DFT results

| Compound | Space group | Case | Method | Remark | Formation energy [eV atom⁻¹] | measured |
|---|---|---|---|---|---|---|
| trigonal W₂SSe₃ | P3m1 | - | r2SCAN | doubtful: it includes the strain energy of another functional's geometry | -0.66 | - |
| hexagonal ZnSiN₂ (zinc silicon nitride) | P6̄m2 | - | LDA | doubtful: it includes the strain energy of another functional's geometry | 0.21 | - |
| trigonal Sc₂NAs | P3m1 | - | PBEsol | - | -1.09 | - |
| rhombohedral VTa | R3̄m | - | LDA | doubtful: it relaxed to a cell whose proportions differ from the given one's by over 8% | 0.36 | - |
| cubic Mn₃RhN | Pm3̄m | - | PBE | doubtful: it includes the strain energy of another functional's geometry | -0.08 | - |
| rhombohedral CrZr₃N₄ | R3̄m | - | MACE-MPA-0 (machine-learned potential) | - | -1.37 | - |
| trigonal YSc₂N₃ | P3̄m1 | - | PBE | - | -1.81 | - |
| hexagonal WMoSe₂Te₂ | P6̄m2 | - | PBE+D3(BJ) | - | -0.35 | - |
| thortveitite-type indium germanate | - | - | PW91 | doubtful: it includes the strain energy of another functional's geometry | -1.62 | - |
| GeSi7 | P-43m | - | LDA | doubtful: it includes the strain energy of another functional's geometry | 0.01 | - |
| hexagonal HfMn₆SiP₃ | P6̄m2 | - | PBE | - | -0.63 | - |
| rhombohedral TaNb₆N₇ | R3̄m | - | PBE | - | -0.94 | - |
| rhombohedral Ge₂Pb₃C₃Sn₂ | R3m | - | PBEsol | doubtful: it includes the strain energy of another functional's geometry | 0.99 | - |
| trigonal SiSn | P3m1 | - | PBEsol | - | 0.16 | - |
| Ba2ZrSnO6 | P4/mmm | - | LAK | - | -3.13 | - |
| monoclinic In₄B₃P₇ | Cm | - | PBEsol+D3(BJ) | doubtful: it includes the strain energy of another functional's geometry | -0.01 | - |
| monoclinic RuNiGeSi | P2₁/m | - | PBEsol | doubtful: it includes the strain energy of another functional's geometry | -0.45 | - |
| IrPtSi2 | Pmn21 | - | LDA | doubtful: it includes the strain energy of another functional's geometry | -0.75 | - |
| rhombohedral Fe₂MnNi | R3̄m | - | vdW-DF-cx | doubtful: it includes the strain energy of another functional's geometry | 0.02 | - |
| tetragonal MgTiO₃ (magnesium titanate) | P4mm | - | PBEsol | doubtful: it includes the strain energy of another functional's geometry | -2.77 | MgTiO3 (R-3): formation enthalpy = -1570 kJ/mol (298 K, Kubaschewski's thermochemical tables) |
| tetragonal Pb₂MnHgO₄ | P4/mmm | - | PBE | - | -1.11 | - |
| rhombohedral LiBiO₃ (lithium bismuthate) | R32 | - | PBEsol | - | -1.29 | - |
| monoclinic In₄Al₂P₅Sb | Cm | - | PET-MAD-S 1.6 (machine-learned potential) | - | -0.38 | - |
| hexagonal InSe (indium monoselenide) | P6₃/mmc | - | PBE+D3(BJ) | - | -0.42 | InSe (rhombohedral, R3m): formation enthalpy = -118 kJ/mol (298 K) |
| hexagonal BaPtPb | P6̄m2 | - | PBEsol | - | -0.53 | - |
| rhombohedral Si₂C₃ | R3m | - | rev-vdW-DF2 | - | 0.41 | - |
| VTaO4 | P21 | - | PBE | - | -2.56 | - |
| Nb3Mo3PtAl | Pmm2 | - | r2SCAN | doubtful: it includes the strain energy of another functional's geometry | -0.27 | - |
| hexagonal TaVN₂ | P6̄ | - | revTPSS | doubtful: it includes the strain energy of another functional's geometry | -1.10 | - |
| hexagonal Mn₂P (dimanganese phosphide) | P6̄2m | ferromagnetic | PBEsol | - | -0.59 | - |
| tetragonal Cd₂ZnSe₃ | I4̄m2 | - | PBE+D3(BJ) | - | -0.58 | - |
| Heusler LiAg2In | Fm-3m | - | PBE+D3(BJ) | - | -0.24 | - |